Simulation summary

Cd5TeSe4 (I-4)
functional: r2SCAN+rVV10
mean atomic volume: 29.6 Å³/atom

CuMg2InS4 (I-42m)
functional: HSE
mean atomic volume: 22.1 Å³/atom

B2 WMo (Pm-3m)
functional: r²SCAN
mean atomic volume: 15.8 Å³/atom

pyrite-type ruthenium diselenide
functional: r²SCAN
mean atomic volume: 17.7 Å³/atom
measured: volume 17.41 Å³/atom (diffraction)